Calculations on Ag4Cl3F [No. 123] with HSE06@PBE yield a calculated smallest direct gap of 3.641 eV.

Calculations on In2N3Y [No. 71] (+1.6% biaxial strain in the (001) plane) with GW (G₀W₀@PBE) yield a calculated smallest direct gap of 0.757 eV.

With HSE06+D3(BJ), we obtain for Cl6CuK2La [No. 225] (at 8 GPa) a calculated smallest direct gap of 4.188 eV.

Calculations on a sheet of MoO3 (-1% uniaxial strain in its plane, at right angles to a shortest lattice vector) with HSE03 yield a calculated smallest direct gap of 3.643 eV.

With r2SCAN, we obtain for a two-dimensional structure of ordered In0.5Ga0.5Se (+1.5% biaxial strain in its plane) a calculated smallest direct gap of 1.700 eV.

With r2SCAN, we obtain for FeGa3 [No. 136] (+2% biaxial strain in the (001) plane) a calculated smallest direct gap of 0.903 eV.

Calculations on beta-GaS [P63/mmc] (-1.6% biaxial strain in the (0001) plane) with HSE06@PBE yield a calculated smallest direct gap of 2.955 eV. Experimentally, unstrained GaS (P63/mmc) has a smallest direct gap of 3.05 eV.

With HSE06, we obtain for SbGaN2 [P3m1] a calculated smallest direct gap of 1.167 eV.

Calculations on Ge2O8SiZr [No. 65] (-1.6% biaxial strain in the (001) plane) with HSE06@PBE yield a calculated smallest direct gap of 4.135 eV.

Calculations on ordered Hg0.5Zn0.5S [No. 156] with LDA yield a calculated smallest direct gap of 0.358 eV.

Calculations on NbW2ReS8 [Pmm2] (+1.6% uniaxial strain along [001], other dimensions held) with PBEsol yield a calculated smallest direct gap of 1.307 eV.

Calculations on IRb [No. 225] (on the lattice of KI) with PBE yield a calculated smallest direct gap of 4.137 eV. Experimentally, unstrained IRb (rocksalt, Fm-3m) has a band gap of 6.1 eV.

Calculations on InTe [No. 194] (+1.5% uniaxial strain along [11-20]) with PBE0 yield a calculated smallest direct gap of 1.409 eV. As measured, InTe (P63/mmc) has a band gap of 1.8 eV (film, 2 layers, scanning tunnelling spectroscopy).

With PBE, we obtain for ordered Rb0.6Na0.4Br [No. 139] (at 4 GPa) a calculated smallest direct gap of 4.225 eV.

With GW (G₀W₀@PBE), we obtain for rock-salt PbTe (+1.5% uniaxial strain along [001]) a calculated smallest direct gap of 1.163 eV. In the lab, unstrained PbTe (rocksalt, Fm-3m) shows a smallest direct gap of 0.32 eV (300 K).

Calculations on Al2NP [P-6m2] with B3PW91 yield a calculated smallest direct gap of 2.418 eV.

Calculations on S6Ti2Zr [No. 164] with r2SCAN yield a calculated smallest direct gap of 0.675 eV.

With HSE06, we obtain for double perovskite La2MgO6Ti (+1% uniaxial strain along [100]) a calculated smallest direct gap of 4.786 eV.

With PBEsol, we obtain for ordered Sc0.5Ga0.5N [No. 166] (on the lattice of ScAlN2) a calculated smallest direct gap of 2.818 eV.

Calculations on GeO4Zr [No. 7] with PBE+U yield a calculated smallest direct gap of 3.519 eV.

Calculations on cubic ZrO2 [Fm-3m] with GW (G₀W₀@LDA) yield a calculated smallest direct gap of 5.358 eV. As measured, ZrO2 (monoclinic, P21/c) has a smallest direct gap of 5.3 eV (electron energy loss spectroscopy).

With HSE06, we obtain for Mg2N5P3Si4Zn2 [No. 1] (-2% uniaxial strain along [100]) a calculated smallest direct gap of 2.732 eV.

Calculations on alpha-Al2O3 [No. 167] (-1.2% biaxial strain in the (0001) plane) with PBEsol yield a calculated smallest direct gap of 6.006 eV. Measurements on unstrained Al2O3 (α, R-3c) find a band gap of 8.8 eV (300 K).

With revPBE, we obtain for a two-dimensional structure of ordered PbS0.5Se0.5 a calculated smallest direct gap of 1.517 eV.

With PBEsol, we obtain for NiP4Si3 [No. 121] a calculated smallest direct gap of 0.481 eV.

Calculations on ordered Ge0.5Si0.5O2 [No. 20] (+1% uniaxial strain along [001]) with HSE06@PBE yield a calculated smallest direct gap of 6.144 eV.

Calculations on a two-dimensional structure of HfS2 with PBEsol yield a calculated smallest direct gap of 1.991 eV.

With PBE+D3(BJ), we obtain for Al4Te2SeS [P3m1] (at 2 GPa) a calculated smallest direct gap of 1.191 eV.

Calculations on ordered Ba0.5Sr0.5ZrO3 [No. 160] with PBE yield a calculated smallest direct gap of 3.280 eV.

With PBE, we obtain for HfPbGeSiO8 [P2] a calculated smallest direct gap of 1.170 eV.

Calculations on wurtzite AlP [No. 186] with GW (G₀W₀@PBE) yield a calculated smallest direct gap of 3.233 eV. As measured, AlP (zincblende, F-43m) has a smallest direct gap of 3.62 eV (300 K, excitonic gap, photoluminescence).

With HSE03, we obtain for As2Ga3Sb [No. 119] (on the lattice of Al3As2Sb) a calculated smallest direct gap of 0.633 eV.